According to GFN1-xTB (tight binding), wurtzite InN [P63mc] (remark: without LO-TO splitting) has a maximum zone-center phonon frequency (no LO-TO splitting) of 432 cm^-1. In experiments on InN (F-43m), the highest zone-centre phonon is 457 cm⁻¹ (film, Raman scattering).
According to MACE-MPA-0 (machine-learned potential), rhombohedral Cd₂Hg₃Se₃Te₂ [R3m, #160] (remark: without LO-TO splitting) has a maximum zone-center phonon frequency (no LO-TO splitting) of 164 cm^-1.
According to optB86b-vdW, antiperovskite Ca₃SnO (+0.75% (001) biaxial strain) (remark: without LO-TO splitting) has a maximum zone-center phonon frequency (no LO-TO splitting) of 312 cm^-1.
At the vdW-DF-C09 level, orthorhombic FeCoF₄ [Cmmm, #65] (remark: without LO-TO splitting) shows a maximum zone-center phonon frequency (no LO-TO splitting) of 462 cm^-1.
At the rev-vdW-DF2 level, tetragonal TiAlC₂ [P4/mmm, #123] (remark: without LO-TO splitting) shows a maximum zone-center phonon frequency (no LO-TO splitting) of 602 cm^-1.
According to PET-OMat-S (machine-learned potential), RbRu2O6 [Fd-3m] (remark: without LO-TO splitting) has a maximum zone-center phonon frequency (no LO-TO splitting) of 622 cm^-1.
According to LDA, a free-standing 2D crystal of germanium(II) selenide (remark: without LO-TO splitting) has a maximum zone-center phonon frequency (no LO-TO splitting) of 237 cm^-1.
According to PBEsol, defect chalcopyrite cadmium indium telluride [I4̄, #82] (remark: without LO-TO splitting) has a maximum zone-center phonon frequency (no LO-TO splitting) of 173 cm^-1. As measured, CdIn2Te4 (I-42m) has a highest zone-centre phonon of 169 cm⁻¹ (infrared reflectivity).
At the PET-MAD-S 1.6 (machine-learned potential) level, triclinic HfPbGeSiO₈ [P1̄, #2] (remark: without LO-TO splitting) shows a maximum zone-center phonon frequency (no LO-TO splitting) of 821 cm^-1.
According to PBE, cubic zinc aluminum sulfide [Fd3̄m, #227] (remark: without LO-TO splitting) has a maximum zone-center phonon frequency (no LO-TO splitting) of 427 cm^-1.
According to GFN1-xTB (tight binding), 3R-MoS2 [R3m] (+3.6% uniaxial strain along [11-20]) (remark: doubtful: it relaxed to a cell whose proportions differ from the given one's by over 8%; without LO-TO splitting) has a maximum zone-center phonon frequency (no LO-TO splitting) of 395 cm^-1. Experimentally, unstrained MoS2 (P63/mmc) has a highest zone-centre phonon of 470 cm⁻¹ (300 K, infrared reflectivity).
According to Stillinger-Weber (force field), trigonal Zn₂SeTe [P3m1, #156] (remark: without LO-TO splitting) has a maximum zone-center phonon frequency (no LO-TO splitting) of 314 cm^-1.
At the CHGNet 0.3.0 (machine-learned potential) level, wurtzite CdS [P63mc] (+2.25% shear strain between [0001] and [1-100]) (remark: without LO-TO splitting) shows a maximum zone-center phonon frequency (no LO-TO splitting) of 264 cm^-1. Experiment gives CdS (F-43m) a highest zone-centre phonon of 246 cm⁻¹ (film, 4.1 nm, 100 K, in situ resonant Raman).
At the r2SCAN level, δ′-NbN [P63/mmc] (+3% biaxial strain in the (0001) plane) (remark: without LO-TO splitting) shows a maximum zone-center phonon frequency (no LO-TO splitting) of 636 cm^-1.
According to rigid-ion Morse (force field), orthorhombic SnGeO₄ [Cmmm, #65] (+1.5% shear deformation between [100] and [001]) (remark: without LO-TO splitting) has a maximum zone-center phonon frequency (no LO-TO splitting) of 918 cm^-1.
At the optB88-vdW level, B2 TiRh [Pm-3m] (remark: without LO-TO splitting) shows a maximum zone-center phonon frequency (no LO-TO splitting) of 175 cm^-1.